When a neutral Al-on-Ga antisite (next to 3 As and 1 P) in Ga2AlP2As in P3m1 (24-atom cell, from the pure elements) is calculated with PBE+D3 (remark: doubtful: it includes the strain energy of another functional's geometry), the defect formation enthalpy ΔHf is -0.29 eV.
When a (001)-oriented C49 titanium disilicide surface (film thickness 7.1 Å) is calculated with PBEsol, the electronic DOS in a window of about ±0.2 eV centered on the Fermi energy is 0.458 states/eV per atom.
When a Pb substitutional on Ag in orthorhombic AIS in Fdd2, orthorhombic (1-in-8 doping, with -1% equibiaxial strain parallel to (110)) is calculated with PET-MAD-S 1.6 (machine-learned potential), the energy of substitution is 0.45 eV.
We ran LDA on a (112̄0)-oriented trigonal In₂GaAs₂Sb surface in P3m1, trigonal (film thickness 8.8 Å) and found that its ionization potential (IP) is 4.95 eV.
When rutile VO2 in P42/mnm is calculated with PBEsol, the electronic DOS in a window of about ±0.2 eV centered on the Fermi energy is 0.504 states/eV per atom, the spin polarization ratio near the Fermi energy is 83.22 % and the maximum spin magnetic moment on a single atom is 0.801 μ_B.
When a (112̄0)-oriented α-lithium aluminum oxide surface in R3̄m, rhombohedral (film thickness 8.5 Å) is calculated with PBE, the ionization potential (IP) is 5.87 eV.
When a (110)-oriented cubic NiCoAl surface in F4̄3m, cubic (film thickness 9.7 Å) is calculated with PBE, the mean distance to the closest neighbouring atom is 2.325 Å, the slab thickness between the outermost nuclei is 8.033 Å and the shortest interatomic distance is 2.275 Å.
When a sheet of Bi2Sb2Te5Se is calculated with PBE, the mixing energy relative to isostructural BiSbTe₃ and BiSbSe₃ sheets is 5.256 meV atom⁻¹.
When a Hf substitutional on Ta (site 1 of 2) in monoclinic YLuTa₂O₈ in C2, monoclinic (site fraction 1/4) is calculated with SCAN, the computed largest spacing between adjacent energy levels near the Fermi level is 4.363 eV and the computed energy separation between the highest filled and lowest empty states is 0.000 eV.
When Ga substituting for Cd in CdMnTi2O6 in Pc (1 in 4) is calculated with r2SCAN (remark: not the ground state; doubtful: the moment doesn't fit the electron count, so bands are partly filled on this k-mesh), the total magnetic moment per cell is 19.97 μ_B and the maximum spin magnetic moment on a single atom is 4.119 μ_B.
We ran LDA on a sheet of α-SnSe in Pnma (1 layer) and found that its ionization potential (IP) is 4.70 eV. Measurements on SnSe (orthorhombic (GeS-type, Pnma)) find an ionisation energy of 4.92 eV ((100) face, XPS secondary cut-off).
When a neutral Cs interstitial in cubic CsHgCl₃ in Pm3̄m, cubic (40-atom simulation cell, with respect to the elemental phases) is calculated with PBEsol (remark: doubtful), the defect formation enthalpy ΔHf is -1.60 eV.